(100) W2MoSi6 surface [C2/m, #12], film 7.9 angstroms in thickness
functional: PBE
average nearest-neighbour interatomic distance: 2.557 Å
vertical distance between the film's topmost and bottommost nuclei: 6.399 Å
minimum nearest-neighbour distance: 2.544 Å

(001) Pt2Mo-type VNi2 surface [Immm, #71], film 7.5 angstroms in thickness
functional: PBE
remark: doubtful: it includes the strain energy of another functional's geometry
surface energy γ: 2.68 J/m2

altaite (PbTe), Bi-on-Te substitution, substituted fraction x = 1/16
functional: rev-vdW-DF2
remark: doubtful
substitutional energy: 1.49 eV

RuNi2AgAl4 [R-3m, #166], neutral Ni vacancy, 32 atoms per supercell
functional: PBE
average DOS within approximately ±0.4 eV of the Fermi level: 0.325 states/eV per atom

La2Ti2O7 pyrochlore, Nb-on-Ti substitution, substituted fraction x = 1/8
functional: PBEsol
remark: doubtful: the moment doesn't fit the electron count, so bands are partly filled on this k-mesh
total magnetization of the cell: 0.778 Bohr magnetons
highest spin moment of any atom: 0.143 Bohr magnetons

LaSnPb2 [P4/mmm, #123]
functional: rev-vdW-DF2
remark: doubtful
average DOS within approximately ±0.4 eV of the Fermi level: 0.551 states/eV per atom

SrS, (110) film, about 8 Å thick
functional: PBE
ionization potential: 4.18 eV

Hf2S3O [P21], (001) surface, 6.6 Å film
functional: CHGNet 0.3.0 (machine-learned potential)
surface energy γ: 0.49 J/m2

Sc3InN4 [Pm-3m, #221], neutral In-on-Sc antisite, relative to the pure elements, supercell of 32 atoms
functional: LDA
defect formation enthalpy ΔH_f: 4.68 eV

InBr [Cmcm, #63], S-on-Br substitution, substituted fraction x = 1/12
functional: r2SCAN
computed maximum bandgap in the neighbourhood of the Fermi energy: 1.010 eV
computed energy separation between the highest filled and lowest empty states: 0.000 eV
measured: InBr (Cmcm): band gap 2.13 eV (an indirect exciton gap, at 2 K, by wavelength-modulated absorption, on a single crystal)

SnSiGe2 [P3m1, #156]
functional: PBEsol
average DOS within approximately ±0.4 eV of the Fermi level: 0.119 states/eV per atom

(010) chalcostibite CuSbS2 surface [Pnma, #62], film 9.6 angstroms in thickness
functional: HSE06
computed E_g (direct): 1.857 eV
measured: bulk CuSbS2 (Pnma): smallest direct gap 1.6 eV (300 K, optical absorption)